Computed values

Within PBE+D3, tetragonal ordered NaBr$_{0.5}$Cl$_{0.5}$ (110) in P4/mmm (11.5 Å thin film) is found to have a theoretical band-gap energy of 4.66 eV.
Within r2SCAN+rVV10, a (110) film of SrCd (about 11 Å thick, with La for the outermost Sr) is found to have a theoretical band-gap energy of 0.00 eV.
Within MS2, a two-dimensional (2D) nanosheet of gallium monosulfide is found to have a theoretical band-gap energy of 2.73 eV.
Within GLLB-SC, a sheet of 2H-MoTe2 in P63/mmc (3 layers) is found to have a theoretical band-gap energy of 1.33 eV. In experiments on MoTe2 (P63/mmc), the optical gap is 1.1 eV (monolayer, direct).
hexagonal AlHfN$_2$F in P-6m2 was studied in PBE0@PBE, where its theoretical band-gap energy equals 3.89 eV.
Within HSE06@PBE, a two-dimensional (2D) nanosheet of orthorhombic ordered W$_{0.5}$Mo$_{0.5}$O$_3$ in Pmc2$_1$ (2-layer-thick film) is found to have a theoretical band-gap energy of 2.33 eV.
Within RPBE, NiO in P42/mmc is found to have a theoretical band-gap energy of 0.00 eV. Measurements on NiO (phase not stated) find a band gap of 4.0 eV (charge-transfer gap).
Within HSE06@PBE, monoclinic ordered Ga$_{0.2}$Al$_{0.8}$P in Cm is found to have a theoretical band-gap energy of 2.25 eV.
tetragonal Bi$_2$NbVO$_8$ (100) in I-4m2 (3.7 Å thin film) was studied in r2SCAN, where its theoretical band-gap energy equals 3.69 eV.
Within PBEsol, CuPt-ordered In$_{0.5}$Ga$_{0.5}$As (11-20) in R3m (6.2 Å thin film) is found to have a theoretical band-gap energy of 0.28 eV. Experimentally, In0.5Ga0.5As (alloy, F-43m) has a band gap of 0.72 eV (polycrystal, 300 K, direct, n = 5e16 to 2.5e18 cm-3, photoconductivity).
A two-dimensional (2D) nanosheet of Nb$_2$MoWSe$_8$ was studied in HSE06 (remark: doubtful: the cells may differ in a second way, such as a distortion that only some of them made, so their differences needn't come from the stated change), where its theoretical band-gap energy equals 0.35 eV.
Within PBE+rVV10L, orthorhombic WMoGe$_2$Si$_2$ (010) in Amm2 (9.3 Å thin film) is found to have a theoretical band-gap energy of 0.00 eV.
A two-dimensional (2D) nanosheet of 6H-cadmium(II) iodide in P-3m1 (2-layer-thick film) was studied in PBE, where its theoretical band-gap energy equals 2.32 eV. Experiment gives bulk CdI2 (phase not stated) a band gap of 3.1 eV (bulk).
rhombohedral ordered AlAs$_{0.5}$Sb$_{0.5}$ in R3m was studied in WC, where its theoretical band-gap energy equals 0.40 eV.
tetragonal potassium tetrafluorogallate (100) in I-4m2 (14.9 Å thin film) was studied in HSE06 (remark: doubtful: the result may owe much to the strain of another method's geometry), where its theoretical band-gap energy equals 7.05 eV.
Within HSE06, α-sodium trioxovanadate(V) in C2/c is found to have a theoretical band-gap energy of 4.81 eV. Experimentally, it has a band gap of 3.1 eV (powder, 295 K, diffuse reflectance).
A sheet of HfSSe in P3m1 (4 layers) was studied in PBE, where its theoretical band-gap energy equals 0.52 eV.
Within PBEsol, cubic indium(II) telluride (001) in Fm-3m (18.5 Å thin film) is found to have a theoretical band-gap energy of 0.00 eV. In experiments on bulk InTe (I4/mcm), the band gap is 0.22 eV (polycrystal, optical absorption).
Within PBE+D3, rhombohedral Cd$_4$Hg$_4$Te$_3$SSe$_4$ in R3m is found to have a theoretical band-gap energy of 0.00 eV.
A sheet of InGaS2 was studied in HSE06, where its theoretical band-gap energy equals 3.10 eV.
Hf4Ti4C5 in C2/m was studied in PBEsol, where its theoretical band-gap energy equals 0.00 eV.
Within PBE0@PBE, wurtzite gallium(III) arsenide (10-10) (3.5 Å thin film) is found to have a theoretical band-gap energy of 3.14 eV. Experiment gives bulk GaAs (zincblende, F-43m) a band gap of 1.42 eV (297 K, earlier measurement quoted from literature).
Within revPBE, a sheet of GeSb2Te4 in R3m (1 layer) is found to have a theoretical band-gap energy of 0.43 eV.
Sr3ZrTiRuO9 in P3m1 was studied in optB88-vdW, where its theoretical band-gap energy equals 0.00 eV.